| Crystal | Symmetry | System | Functional | Volume per atom [Å3/atom] | expt. |
|---|---|---|---|---|---|
| Nb2CSb MAX phase | P63/mmc | - | r2SCAN | 16.0 | - |
| bismuth antimonate | Cmc21 | - | PBEsol | 13.3 | BiSbO4 (C2/c): volume 12.86 Å³/atom (293 K, diffraction) |
| AuInTe2 | P1 | -1.6% biaxial strain in the (001) plane | PBEsol | 29.2 | - |
| Fr5CuO2Po | P4/mmm | uniaxial [110] strain of +1% | PBEsol | 39.1 | - |
| zinc monosulfide | P63mc | uniaxial [1-100] strain of +1% | PBEsol | 19.3 | unstrained ZnS (16-layer polytype, P63mc): volume 19.78 Å³/atom (diffraction) |
| BaTl2S4 | Cccm | - | r2SCAN | 29.3 | - |
| ordered Ba0.25Sr0.75CuSb | C2/m | - | r2SCAN | 26.9 | - |
| BaTaO3 | Pm-3m | - | r2SCAN | 13.7 | - |
| C | Fd-3m | -0.5% uniaxial strain along [110] | GFN1-xTB (tight binding) | 5.5 | unstrained C (Fd-3m): volume 5.67 Å³/atom (293 K, diffraction) |
| ordered Li3Sb0.5As0.5 | P-3m1 | superlattice, 2/2 stacking | PBEsol+D3 | 17.0 | - |
| ordered PbGe0.25Sn0.75 | Amm2 | - | r2SCAN+rVV10 | 36.2 | - |
| Pt | Fm-3m | +0.5% biaxial strain in the (110) plane | EAM (force field) | 15.1 | unstrained Pt (Fm-3m): volume 15.08 Å³/atom (diffraction) |
| In2Al4Se5S | Cm | - | PET-OMat-S+D3(BJ) (machine-learned potential) | 25.8 | - |
| CuAsS | Pmn21 | - | SevenNet-l3i5 (machine-learned potential) | 17.6 | CuAsS (Pnma): volume 19.35 Å³/atom (298 K, diffraction) |
| ScTi2Al4 | I4/mmm | - | PBEsol | 17.2 | - |
| Ti2AgCuAl2 | P-6m2 | - | optB88-vdW | 15.7 | - |